DFT results

Q: What does PBE0 give for LaMgAuSb2 (space group #156)?
A: The calculated band gap is 1.0 eV.

Q: What does HSE give for neodymium oxyhydride (space group #62) (remark: 4f levels left out)?
A: The calculated band gap is 4.2 eV.

Task: estimate the r2SCAN+rVV10 result for RbOH·H2O (space group #36).
Answer: calculated band gap 5.1 eV

Task: estimate the HSE result for Ag3WO3F3 (space group R3).
Answer: calculated band gap 3.2 eV

Task: estimate the r²SCAN result for Ti4Co7Si4 (space group #215).
Answer: calculated band gap 0.0 eV

Q: What does HSE give for Ba2SbI (space group #166)?
A: The calculated band gap is 1.5 eV.

Q: What does r²SCAN give for NbB (space group Pnma)?
A: The calculated band gap is 0.0 eV.
Measurements on NbB (Cmcm) find a band gap of 0 eV (a metal, no gap).

Task: estimate the r²SCAN result for Ti2OsIr5B (space group #129).
Answer: calculated band gap 0.0 eV

Q: What does HSE give for EuPtBi (space group #216)?
A: The calculated band gap is 0.0 eV.

Task: estimate the r²SCAN result for Fe2OCl4 (space group #2).
Answer: calculated band gap 1.8 eV

Task: estimate the r²SCAN result for BiCoAsO6 (space group #5).
Answer: calculated band gap 0.5 eV

Task: estimate the HSE result for AuInSe2 (space group #113).
Answer: calculated band gap 2.4 eV

Task: estimate the r²SCAN result for TmMnGe (space group #129) (remark: 4f levels left out).
Answer: calculated band gap 0.0 eV

Task: estimate the r2SCAN+rVV10 result for TlAlSe2 (space group I4/mcm).
Answer: calculated band gap 0.8 eV

Q: What does r2SCAN+D4 give for Hg4O2BrF (space group #5)?
A: The calculated band gap is 1.9 eV.

Q: What does HSE give for Li2Ti2WOF14 (space group #88)?
A: The calculated band gap is 6.3 eV.